Simulation summary

Sr₂PbO₄ (I4/mmm, #139)
functional: MACE-MPA-0+D3(BJ) (machine-learned potential)
lowest zone-centre optic mode frequency (negative when imaginary): -65.78 cm-1

ScMnS3 (Pnma)
functional: MS1
average DOS within approximately ±0.4 eV of the Fermi level: 0.163 states/eV per atom
spin polarisation of the electronic states near the Fermi level: 99.39 %
largest local magnetic moment (spin contribution): 3.803 μ_B

Ni₂Cu₃ (Immm, #71)
functional: PBEsol
distance from nickel to the furthest atom in its first coordination sphere: 2.508 Å

GeTe (Pmma, #51)
functional: rev-vdW-DF2
formation energy from the elements: 0.05 eV per atom
experimental value: GeTe (R3m): formation enthalpy -49.5 kJ/mol (powder, 298 K)

CoRh4Ni2Cu (P4mm), on the lattice of CoPt4Ni2Cu
functional: PET-OMat-S (machine-learned potential)
K_0: 141 GPa

Pb₃Si₃C₈ (R3m, #160)
functional: MACE-MPA-0 (machine-learned potential)
remark: doubtful: it relaxed to a cell whose proportions differ from the given one's by over 8%
V/N: 13.0 Å³/atom

SrAg₂IrF₈ (P2/m, #10)
functional: SevenNet-l3i5 (machine-learned potential)
remark: doubtful: it relaxed to a cell whose proportions differ from the given one's by over 8%
K_0: 25 GPa

Cs₂GeClBr₃ (Immm, #71), -3% biaxial strain in the (001) plane
functional: PBEsol
V/N: 34.4 Å³/atom